Simulation summary

DFT (r2SCAN) run on CsCl-type rubidium bromide finished: m.p. = 656.9 K; vs expt.: RbBr (Fm-3m): melting point 965 K
DFT (r2SCAN) run on matlockite (PbFCl) (P4/nmm), at 1 GPa finished: m.p. = 933.6 K; vs expt.: PbFCl (P4/nmm) at ambient pressure: melting point 874 K
DFT (r2SCAN) run on wurtzite mercuric selenide (P6₃mc) finished: m.p. = 881.5 K; vs expt.: HgSe (sphalerite, F-43m): melting point 1070 K
DFT (r2SCAN) run on cubic dimagnesium stannide finished: m.p. = 1161 K; vs expt.: melting point 1051 K